First-principles data

crystal, symmetry, case, functional, result, experiment
B1 scandium monosulfide, -, uniaxial strain ∥ [001]: -0.75%, GGA-PBEsol, density of states within about 0.2 eV of the Fermi energy 0.500 states/eV per atom; mean Fermi velocity ⟨vF⟩ 7.585 10⁵ m/s; E(ε) − E(0) 0.861 meV atom⁻¹; uniaxial normal stress (compression negative) -2.172 GPa, -
Y2FeZnO6, R-3, on the lattice of La2FeZnO6, DFT-LDA, density of states within about 0.2 eV of the Fermi energy 0.603 states/eV per atom; spin polarization near EF -100 %; maximum local spin moment 1.704 Bohr magnetons, -
SrZn2Al2, #139, lattice parameters set to LaZn2Al2 values, r2SCAN+rVV10, density of states within about 0.2 eV of the Fermi energy 0.328 states/eV per atom, -
GeSiC, P3m1, -3% uniaxial strain along [0001], DFT-LDA, density of states within about 0.2 eV of the Fermi energy 0.179 states/eV per atom, -
In2Ga2SbAs3, P3m1, -, SOGGA, density of states within about 0.2 eV of the Fermi energy 0.030 states/eV per atom, -
Ir3Pt, #123, -, r2SCAN+SOC, density of states within about 0.2 eV of the Fermi energy 0.987 states/eV per atom; mean Fermi velocity ⟨vF⟩ 4.782 10⁵ m/s, -
ScZn2Ge, #123, -, GGA-PBEsol, density of states within about 0.2 eV of the Fermi energy 0.276 states/eV per atom; mean Fermi velocity ⟨vF⟩ 8.562 10⁵ m/s; modulus of rigidity (Hill average) 61.02 GPa; E_Hill 150.0 GPa; C11 174.3 GPa; C12 69.43 GPa, -
CrB-type YGe, #63, -, DFT-LDA, density of states within about 0.2 eV of the Fermi energy 0.493 states/eV per atom; mean Fermi velocity ⟨vF⟩ 4.595 10⁵ m/s, -
Pt3In2Cu, #164, lattice parameters set to Pt3Ag2Cu values, DFT-LDA, density of states within about 0.2 eV of the Fermi energy 0.543 states/eV per atom, -
Sr2AgO4, #139, -, HISS, density of states within about 0.2 eV of the Fermi energy 0.048 states/eV per atom, -
Hf3W2, R-3m, on the lattice of Ta3W2, HSE, density of states within about 0.2 eV of the Fermi energy 0.571 states/eV per atom, -
HfW2C2, #71, lattice parameters set to TiW2C2 values, GGA-PBEsol, density of states within about 0.2 eV of the Fermi energy 0.370 states/eV per atom, -
L21 TaCo2Al, -, -, BLYP, density of states within about 0.2 eV of the Fermi energy 0.319 states/eV per atom; mean Fermi velocity ⟨vF⟩ 3.531 10⁵ m/s; spin polarization near EF 59.12 %; maximum local spin moment 1.014 Bohr magnetons, ordered moment 0.75 μB (for Co)
Ti3Ir2NiSi3, #189, -, DFT-LDA, density of states within about 0.2 eV of the Fermi energy 0.887 states/eV per atom, -
SrAuZn2Ge, #107, -, vdW-DF-C09, density of states within about 0.2 eV of the Fermi energy 0.302 states/eV per atom, -
YAgZnAl2, #107, -, SCAN, density of states within about 0.2 eV of the Fermi energy 0.372 states/eV per atom, -